r²SCAN gives the (110) surface of rock-salt SnTe (Fm-3m) (11.3 Å film) an average nearest-neighbour interatomic distance of 3.064 angstrom, a z_max − z_min of the slab's atomic positions of 8.826 angstrom and a minimum nearest-neighbour distance of 3.020 angstrom. HSE06@PBE predicts that α-HAlO2(010) surface (4.3 Å film) has a conduction band minimum below the vacuum level of 4.13 eV. PBEsol gives Rb2KScH6(110) surface (Fm-3m) (6.5 Å film) (remark: doubtful: it includes the strain energy of another functional's geometry) a surface energy of 0.25 J/m^2. r2SCAN+SOC gives ThAl3 (P63/mmc) a ΔH_f of -0.44 eV per atom. In experiments on ThAl3 (P63/mmc), the formation enthalpy is -26.7 kcal/mol (298 K). r²SCAN gives CdI2-type iron dibromide a magnetization M of 1.33 μB per atom. In the lab, it shows a saturation moment per atom of 1.416 μB (in a saturating field, 4.2 K, magnetization above the metamagnetic transition at 3.15 T). revPBE gives RhIrO4(100) surface (Cmmm) (9.6 Å film) an electronic density of states near the Fermi level (within about 0.2 eV) of 0.729 states/eV per atom. PBEsol gives Sb substituting for Sn (site 2 of 2) in HfSn3O8 (C222) (1 in 12) (remark: doubtful: two programs disagree under PBEsol) an energy of substitution of 1.61 eV. PBEsol gives a 2D slab of lead monoselenide (Cmcm) (4 layers) a conduction band minimum below the vacuum level of 3.66 eV. Measurements on PbSe (Fm-3m) find an electron affinity of 4.2 eV. PBEsol gives a neutral H interstitial in Zn2TiO4 (P4322) (28-atom cell) a total spin magnetic moment of the cell of 0.925 μB and a highest spin magnetic moment among all atomic sites of 0.250 μB. PBE+D3(BJ) predicts that the point defect Te(Se) (next to 3 Mo) in TaMoS2Se2 (P3m1) (1 in 8) has an energy of substitution of 0.61 eV. MACE-MPA-0+D3(BJ) (machine-learned potential) gives a neutral In vacancy (site 2 of 3) in In6AlP7 (I-4m2) (28-atom cell, from the pure elements) a formation energy E_f of 3.58 eV. PBEsol predicts that the (11-20) surface of MnFeNi (P3m1) (4.9 Å film) (remark: doubtful) has a workfunction of 4.57 eV.